{"formula": "Cu3N", "sg": "P6_322", "xc": "MACE-MPA-0 (machine-learned potential)", "remark": "without LO-TO splitting", "highest phonon wavenumber at q = 0 (without LO–TO splitting) [1/cm]": 485, "experiment": "Cu3N (cubic anti-ReO3, Pm-3m): highest zone-centre phonon 629.1 cm⁻¹ (film, FTIR reflectivity and transmissivity)"}
{"formula": "Ru5Ge", "sg": "P-3m1", "case": "on the lattice of Fe5Ge", "xc": "GGA-PBEsol", "remark": "without LO-TO splitting", "highest phonon wavenumber at q = 0 (without LO–TO splitting) [1/cm]": 365}
{"formula": "Bi2O2S", "sg": "Pnnm", "case": "+1% uniaxial strain along [001], other dimensions held", "xc": "r²SCAN", "remark": "without LO-TO splitting", "highest phonon wavenumber at q = 0 (without LO–TO splitting) [1/cm]": 543}
{"formula": "Ga4MgO7", "sg": "C2/c", "case": "at 6 GPa", "xc": "r²SCAN", "remark": "without LO-TO splitting", "highest phonon wavenumber at q = 0 (without LO–TO splitting) [1/cm]": 827}
{"formula": "Mg2CdHg4S7", "sg": "R3m", "xc": "PET-OMat-S+D3(BJ) (machine-learned potential)", "remark": "without LO-TO splitting", "highest phonon wavenumber at q = 0 (without LO–TO splitting) [1/cm]": 365}
{"formula": "GeSi4C5", "sg": "Cm", "xc": "PET-OMat-S (machine-learned potential)", "remark": "without LO-TO splitting", "highest phonon wavenumber at q = 0 (without LO–TO splitting) [1/cm]": 923}
{"formula": "GaV4GeC2", "sg": "P-6m2", "xc": "r²SCAN", "remark": "without LO-TO splitting", "highest phonon wavenumber at q = 0 (without LO–TO splitting) [1/cm]": 682}
{"formula": "Na2LaScSeS3", "sg": "Pm", "case": "+2% biaxial strain in the (010) plane, other dimensions held", "xc": "r²SCAN", "remark": "without LO-TO splitting", "highest phonon wavenumber at q = 0 (without LO–TO splitting) [1/cm]": 271}
{"formula": "Zn3Hg2S2Te3", "sg": "R3m", "xc": "GGA-PBEsol", "remark": "without LO-TO splitting", "highest phonon wavenumber at q = 0 (without LO–TO splitting) [1/cm]": 313}
{"formula": "CsF3", "sg": "R-3m", "xc": "PET-MAD-S 1.6 (machine-learned potential)", "remark": "without LO-TO splitting", "highest phonon wavenumber at q = 0 (without LO–TO splitting) [1/cm]": 462}
{"formula": "SnGe4Si", "sg": "Imm2", "case": "at 3 GPa", "xc": "GFN1-xTB (tight binding)", "remark": "without LO-TO splitting", "highest phonon wavenumber at q = 0 (without LO–TO splitting) [1/cm]": 359}
{"formula": "EuGe2-type BaSi2", "case": "-1.5% biaxial strain in the (10-10) plane", "xc": "SOGGA", "remark": "without LO-TO splitting", "highest phonon wavenumber at q = 0 (without LO–TO splitting) [1/cm]": 445, "experiment": "BaSi2 (orthorhombic, Pnma): highest zone-centre phonon 486 cm⁻¹ (film, Raman microscopy)"}
{"formula": "Ga2Si2O7", "sg": "C2/m", "xc": "r2SCAN+D3(BJ)", "remark": "without LO-TO splitting", "highest phonon wavenumber at q = 0 (without LO–TO splitting) [1/cm]": 1243}
{"formula": "Y3Ge2", "sg": "R-3m", "xc": "LDA", "remark": "without LO-TO splitting", "highest phonon wavenumber at q = 0 (without LO–TO splitting) [1/cm]": 205}
{"formula": "CrB-type CoY", "sg": "Cmcm", "xc": "GGA-PBEsol", "remark": "without LO-TO splitting", "highest phonon wavenumber at q = 0 (without LO–TO splitting) [1/cm]": 261}
{"formula": "SrSi2", "sg": "R-3m", "xc": "PET-OMat-S (machine-learned potential)", "remark": "without LO-TO splitting", "highest phonon wavenumber at q = 0 (without LO–TO splitting) [1/cm]": 425}
{"formula": "Sn2InAg", "sg": "P4/mmm", "case": "+6.75% shear strain between [100] and [001]", "xc": "HISS", "remark": "without LO-TO splitting", "highest phonon wavenumber at q = 0 (without LO–TO splitting) [1/cm]": 110}
{"formula": "InZnZrHf", "sg": "I4/mmm", "xc": "r²SCAN", "remark": "without LO-TO splitting", "highest phonon wavenumber at q = 0 (without LO–TO splitting) [1/cm]": 206}
{"formula": "Ga3In2P4Sb", "sg": "Imm2", "case": "on the lattice of Ga3In2As4Sb", "xc": "r²SCAN", "remark": "without LO-TO splitting", "highest phonon wavenumber at q = 0 (without LO–TO splitting) [1/cm]": 321}
{"formula": "Pt3Hf", "sg": "Pm-3m", "case": "on the lattice of VPt3", "xc": "r²SCAN", "remark": "without LO-TO splitting", "highest phonon wavenumber at q = 0 (without LO–TO splitting) [1/cm]": 203}
{"formula": "Zn3Ba2Si", "sg": "P-6m2", "xc": "PET-OMAD-S (machine-learned potential)", "remark": "without LO-TO splitting", "highest phonon wavenumber at q = 0 (without LO–TO splitting) [1/cm]": 268}
{"formula": "Ni4Nb", "sg": "I4/m", "xc": "GGA-PBEsol", "remark": "without LO-TO splitting", "highest phonon wavenumber at q = 0 (without LO–TO splitting) [1/cm]": 247}
{"formula": "SnPd2Au", "sg": "P4/mmm", "xc": "PET-OMat-S (machine-learned potential)", "remark": "without LO-TO splitting", "highest phonon wavenumber at q = 0 (without LO–TO splitting) [1/cm]": 158}
{"formula": "B4N2PAs", "sg": "P3m1", "case": "at 6 GPa", "xc": "HSE06", "remark": "without LO-TO splitting", "highest phonon wavenumber at q = 0 (without LO–TO splitting) [1/cm]": 1082}
{"formula": "AlAuBaGe2", "sg": "I4mm", "xc": "MACE-MPA-0 (machine-learned potential)", "remark": "without LO-TO splitting", "highest phonon wavenumber at q = 0 (without LO–TO splitting) [1/cm]": 234}
{"formula": "Bi3AuCu2Ba6", "sg": "Immm", "xc": "HSE06", "remark": "without LO-TO splitting", "highest phonon wavenumber at q = 0 (without LO–TO splitting) [1/cm]": 97}
{"formula": "SnGe3", "sg": "P-4m2", "xc": "r²SCAN", "remark": "without LO-TO splitting", "highest phonon wavenumber at q = 0 (without LO–TO splitting) [1/cm]": 261}
{"formula": "AcNaSbH", "sg": "P-6m2", "case": "+2% uniaxial strain along [0001]", "xc": "r²SCAN", "remark": "without LO-TO splitting", "highest phonon wavenumber at q = 0 (without LO–TO splitting) [1/cm]": 798}
{"formula": "AuCu2Zn", "sg": "I4/mmm", "xc": "GGA-PBEsol", "remark": "without LO-TO splitting", "highest phonon wavenumber at q = 0 (without LO–TO splitting) [1/cm]": 208}
{"formula": "Na3Au2Br", "sg": "P4/mmm", "xc": "GGA-PBEsol", "remark": "without LO-TO splitting", "highest phonon wavenumber at q = 0 (without LO–TO splitting) [1/cm]": 200}
{"formula": "InHg2CuS4", "sg": "Cm", "xc": "r²SCAN", "remark": "without LO-TO splitting", "highest phonon wavenumber at q = 0 (without LO–TO splitting) [1/cm]": 316}
{"formula": "CaF2-type Al2Pt", "case": "+2.4% uniaxial strain along [111], other dimensions held", "xc": "rVV10+SOC", "remark": "without LO-TO splitting", "highest phonon wavenumber at q = 0 (without LO–TO splitting) [1/cm]": 262}